Calculated properties

CsCl-type cesium bromide in #221 by DD-RSH-CAM with spin-orbit coupling → calculated band gap E_g 7.32 eV; vs experiment: band gap = 7.3 eV
Hf2OsBr2 in I4/mmm by r²SCAN+rVV10 → theoretical density 11.23 g cm⁻³, energy above the convex hull of competing phases 326 meV/atom, crystal binding energy relative to isolated atoms 5.79 eV/atom, density of states at the Fermi level 0.65 per eV per atom